Computed values

Q: What does GGA-PBEsol give for ZnGeN2 (space group P3m1)?
A: The lowest optical phonon at the zone centre (negative if imaginary) is 116.4 cm⁻¹.

Task: estimate the r²SCAN result for rhombohedral Cd5 S3 Se2 (space group #160).
Answer: formation energy -0.8 eV/atom

Q: What does GGA-PBEsol give for rhombohedral Ag3 As1 Se3 (space group #161) (at 4.5 GPa)?
A: The volume is 20 Å³/atom.
In the lab, Ag3 As1 Se3 (R3c) at ambient pressure shows a volume of 23.06 Å³/atom (diffraction).

Task: estimate the GGA-PBEsol result for NbTiMoN3 (space group Amm2) (-0.8% biaxial strain in the (001) plane).
Answer: density of states within about 0.2 eV of the Fermi level 0.144 states/eV per atom, energy relative to the unstrained cell 3.467 meV/atom and mean in-plane stress, positive in tension -6.441 GPa

Q: What does PET-OMat-S (machine-learned potential) give for orthorhombic CaSnS2 (calcium tin sulfide) (space group #65) (remark: doubtful: the cell's symmetry or starting geometry may have kept it from a lower structure)?
A: The volume is 24 Å³/atom.

Task: estimate the LAK result for full-Heusler Co2FeAl (remark: doubtful: it includes the strain energy of another functional's geometry).
Answer: formation energy -0.3 eV/atom
When Co2FeAl (alloy, Pm-3m) is measured, the formation enthalpy is -90 kJ/mol (298 K, high-temperature direct synthesis calorimetry).

Task: estimate the r²SCAN result for monoclinic Ge1 Pb2 Si5 (space group #8) (-3% [010] uniaxial strain).
Answer: density of states within about 0.2 eV of the Fermi level 0.071 states/eV per atom, energy relative to the unstrained cell 8.160 meV/atom and uniaxial stress, positive in tension -3.484 GPa

Task: estimate the PBE+rVV10L result for HfTe2 (space group P-3m1) (-1% biaxial strain in the (0001) plane).
Answer: density of states within about 0.2 eV of the Fermi level 0.295 states/eV per atom, mean Fermi velocity 5.053 10⁵ m/s, energy relative to the unstrained cell 1.515 meV/atom and mean in-plane stress, positive in tension -0.791 GPa

Q: What does CHGNet 0.3.0 (machine-learned potential) give for hexagonal ZrMoP (zirconium molybdenum phosphide) (space group #189)?
A: The volume is 16 Å³/atom.

Task: estimate the LDA result for AgIn2 (space group R3m) (+1.5% uniaxial strain along [11-20], other dimensions held).
Answer: density of states within about 0.2 eV of the Fermi level 0.396 states/eV per atom and uniaxial stress, positive in tension 0.958 GPa

Q: What does GGA-PBEsol give for cubic Be4 O7 Te1 (space group #216) (remark: doubtful)?
A: The hole mass (harmonic mean over directions) is 1.450 m_e.

Q: What does revTPSS give for tetragonal LaBiAl2O6 (lanthanum bismuth aluminum oxide) (space group #132) (remark: doubtful: it includes the strain energy of another functional's geometry)?
A: The energy relative to the I-42m order is 2.721 meV/atom.

Task: estimate the SevenNet-0 (machine-learned potential) result for tetragonal Ti-V-Cu-Cd compound TiVCu3Cd3 (space group #99) (remark: doubtful: it relaxed to a cell whose proportions differ from the given one's by over 8%).
Answer: shear modulus (Hill average) 26.64 GPa, Young's modulus (Hill average) 72.87 GPa, elastic constant C11 125.7 GPa, elastic constant C12 64.91 GPa, elastic constant C13 81.64 GPa and elastic constant C33 120.4 GPa

Task: estimate the PW91 result for rhombohedral VCr2AlO6 (vanadium chromium aluminum oxide) (space group #146) (biaxially strained by +2% in the (0001) plane) (remark: not the ground state).
Answer: largest spin moment on one atom 2.917 μB

Q: What does GGA-PBE give for monoclinic B3 Cd4 O10 Sb1 (space group #8)?
A: The formation energy is -1.6 eV/atom.

Q: What does WC give for monoclinic WP2?
A: The density of states within about 0.2 eV of the Fermi level is 0.294 states/eV per atom.

Q: What does PW91 give for Cd2AsI (space group P3m1) (on the lattice of Hg2AsI)?
A: The density of states within about 0.2 eV of the Fermi level is 0.176 states/eV per atom and the mean Fermi velocity is 4.366 10⁵ m/s.

Q: What does PET-OMat-S+D3(BJ) (machine-learned potential) give for Cs3La3Si2Cl4 (space group Cc)?
A: The formation energy is -1.3 eV/atom.

Q: What does GGA-PBEsol give for tetragonal ZnHg4S5 (zinc mercury sulfide) (space group #119)?
A: The volume is 24 Å³/atom.

Q: What does LDA give for cubic BaFeO3 (space group #221)?
A: The magnetic moment is 0.7 μB/atom.
When it is measured, the saturation moment per atom is 0.7 μB (cubic perovskite, powder, in a saturating field, magnetisation).

Task: estimate the GGA-PBEsol result for monoclinic LaLuO3 (lanthanum lutetium oxide) (space group #11).
Answer: volume 14 Å³/atom

Task: estimate the r²SCAN+rVV10 result for monoclinic PtReS4 (platinum rhenium sulfide) (space group #10).
Answer: density of states within about 0.2 eV of the Fermi level 0.514 states/eV per atom

Task: estimate the GGA-PBE result for monoclinic Hf1 O4 Si1 (space group #11).
Answer: lowest optical phonon at the zone centre (negative if imaginary) 68.33 cm⁻¹, mean electronic relative permittivity 3.941 and long-wavelength refractive index (mean over directions) 1.985
Measurements on Hf1 O4 Si1 (phase not stated) find an electronic permittivity of 3.8.

Q: What does HSE06@PBE give for rhombohedral Mg1 Pb1 S1 Se1 (space group #160) (biaxially strained by -2.4% in the (11-20) plane)?
A: The computed smallest direct gap is 1.537 eV.